crystal	space group	case	functional	remark	result	expt.
orthorhombic InBNP	Pmc2$_{1}$	-	DFT (PBEsol)	-	DOS within ~0.2 eV of E$_{F}$ 0.098 states/eV per atom	-
SrLuZn2Ga2	P-3m1	-	DFT-LDA	-	V/N 20 Å³/atom	-
rhombohedral sodium yttrium sulfide (NaYS$_{2}$)	R3m	-	rSCAN	doubtful: it includes the strain energy of another functional's geometry	E$_{form}$ -2.1 eV per atom	-
SnSi4Ge2C	Cm	-4.5% biaxial strain in the (001) plane	optPBE-vdW	-	mean in-plane stress (negative in compression) -6.750 GPa	-
tetragonal SrZrPd$_{2}$	P4/mmm	biaxially strained by -1.5% in the (001) plane, cell otherwise fixed	rev-vdW-DF2	-	DOS within ~0.2 eV of E$_{F}$ 0.669 states/eV per atom; energy difference ΔE with respect to the unstrained lattice 6.081 meV/atom; mean in-plane stress (negative in compression) -2.983 GPa	-
rhombohedral TaWMoAs$_{3}$	R3	-	r2SCAN meta-GGA	-	density 11.46 g/cm^3; mean NN distance 2.567 Å; cell parameter a 5.835 Å; unit-cell edge length c 10.11 Å; average As-site bond length (6 nearest neighbors) 2.573 Å	-
trigonal ReWSe$_{2}$Te$_{2}$	P3m1	-	r2SCAN+rVV10	-	DOS within ~0.2 eV of E$_{F}$ 0.327 states/eV per atom; spin polarization near the Fermi level 89.61 %; maximum local spin moment 0.843 μ_B	-
SrCa2Te3	P-3m1	-	DFT-LDA	-	electron band mass 0.31 mₑ	-
SrPd2Si2	I4/mmm	-	r2SCAN meta-GGA	-	V/N 19 Å³/atom	-
rhombohedral ordered Mg$_{0.8}$Zn$_{0.2}$O	R$\bar{3}$m	external pressure of 12 GPa	HSE06+BSE	-	lowest direct exciton binding energy 0.719 eV; refractive index at λ = 589 nm from the Bethe–Salpeter equation 1.827	-
triclinic CdInAlSe$_{3}$Te	P1	-	PET-OMat-S (machine-learned potential)	-	bulk modulus 27 GPa	-
tetragonal ZrAgSn	I4mm	-	HISS	-	calculated bandgap energy 0.0 eV	-
cubic Zn$_{4}$N	Pm$\bar{3}$m	-	DFT (PBEsol)	-	V/N 14 Å³/atom	-
triclinic K$_{4}$H$_{4}$TeS$_{3}$	P1	-	r2SCAN meta-GGA	-	V/N 24 Å³/atom	-
VZnSe2	P-4m2	on the lattice of VMnSe2	HSE06+D3(BJ)	-	magnetic moment 0.0 μ_B/atom	-
chalcopyrite lithium indium selenide	I$\bar{4}$2d	-	HSE06 hybrid DFT	-	V/N 26 Å³/atom	-
rhombohedral In$_{3}$Al$_{2}$N$_{2}$As$_{3}$	R3m	with the lattice vectors of In$_{3}$Al$_{2}$N$_{2}$P$_{3}$	DFT (PBEsol)	-	calculated bandgap energy 0.0 eV	-
monoclinic nickel(II) tungstate	-	biaxially strained by +2% in the (001) plane, cell otherwise fixed	HSE06 hybrid DFT	not the ground state	maximum local spin moment 1.771 μ_B; energy difference ΔE with respect to the unstrained lattice 9.246 meV/atom; mean in-plane stress (negative in compression) 6.626 GPa	unstrained NiWO4 (P2/c): ordered moment 2.25 μB (single crystal, for Ni, single-crystal neutron diffraction)
tetragonal SrCuF$_{4}$	I4/mcm	-	SevenNet-l3i5 (machine-learned potential)	-	maximum phonon frequency at Γ (simulation cell) 468.7 cm^-1	-
trigonal SrLaAu$_{2}$P$_{2}$	P$\bar{3}$m1	-	vdW-DF2	-	DOS within ~0.2 eV of E$_{F}$ 0.365 states/eV per atom	-
hexagonal Mg$_{3}$IrGa$_{3}$Ge$_{2}$	P$\bar{6}$2m	-	MACE-MPA-0 (machine-learned potential)	-	V/N 18 Å³/atom	-
BaSr2Tl3S3Cl3	Cm	-2% biaxial strain in the (001) plane	DFT (PBEsol)	without LO-TO splitting	highest phonon wavenumber at q = 0 (without LO–TO splitting) 228 cm^-1	-
Co2GaAl	P4/mmm	-	HSE06 hybrid DFT	-	DOS within ~0.2 eV of E$_{F}$ 0.245 states/eV per atom; avg. Fermi velocity v$_{F}$ 3.413 10⁵ m/s	-
HfSc3Pd2Au6	I4mm	-	PET-OMat-S (machine-learned potential)	-	v$_{t}$ (polycrystal) 1.917 km s⁻¹; elastic Debye temperature θ$_{D}$ 243.1 K	-